| Compound | Space group | Theory | Volume [Å^3/atom] | measured |
|---|---|---|---|---|
| orthorhombic Ta2NiSe5 | - | PBE+D3(BJ) | 21 | - |
| InAlPAs | R3m | PET-OMat-S (machine-learned potential) | 25 | - |
| ZrSn2S4Se2 | Cm | PBE+D3(BJ) | 23 | - |
| FeB4 | Pnnm | PET-OMat-S (machine-learned potential) | 7 | volume = 7.28 Å³/atom (diffraction) |